DFT results

According to PBE, delta-molybdenum mononitride (No. 186) has a volume per atom of 10.2 Å³ per atom. Experimentally, it has a volume of 10.01 Å³/atom (diffraction).

At the PET-OMAD-S (machine-learned potential) level, GeSi2 (No. 156) shows a volume per atom of 20.8 Å³ per atom.